DFT results

formula & space group & method & remark & highest phonon wavenumber at q = 0 (without LO–TO splitting) [cm^-1] & experimental value \\
\hline
antiperovskite manganese nickel nitride & - & r²SCAN & has imaginary modes; without LO-TO splitting & 668 & - \\
RbC₂O₂ & C2/m & r²SCAN & without LO-TO splitting & 1796 & - \\
MoTeSe & R3m & r²SCAN+rVV10 & without LO-TO splitting & 322 & - \\
Sc₂BaSi₃O₁₀ & P2₁/m & r²SCAN & without LO-TO splitting & 1086 & - \\
PrAu2Si2 & I4/mmm & r²SCAN & without LO-TO splitting & 422 & - \\
strontium cobalt manganese oxide (Sr₄CoMn₂O₉) & P1 & r²SCAN+U & without LO-TO splitting & 711 & - \\
γ-sodium molybdate & - & r²SCAN & without LO-TO splitting & 918 & Na2MoO4 (cubic spinel, Fd-3m): highest zone-centre phonon 888 cm⁻¹ (powder, 300 K, Raman spectroscopy) \\
CaMgP2O7 & P-1 & r²SCAN & without LO-TO splitting & 1185 & - \\
Sb2Se3 & R-3c & r²SCAN+rVV10 & has imaginary modes; without LO-TO splitting & 195 & Sb2Se3 (Pnma): highest zone-centre phonon 213 cm⁻¹ (at 300 K, by Raman spectroscopy, on a single crystal) \\
Ag4Sn3Se8 & R-3m & r²SCAN+rVV10 & without LO-TO splitting & 230 & - \\
neodymium manganese gallium sulfide (Nd₃MnGaS₇) & P6₃ & r²SCAN & without LO-TO splitting & 382 & - \\
zinc rhodium fluoride (ZnRhF₆) & R-3 & PBEsol+U & without LO-TO splitting & 605 & - \\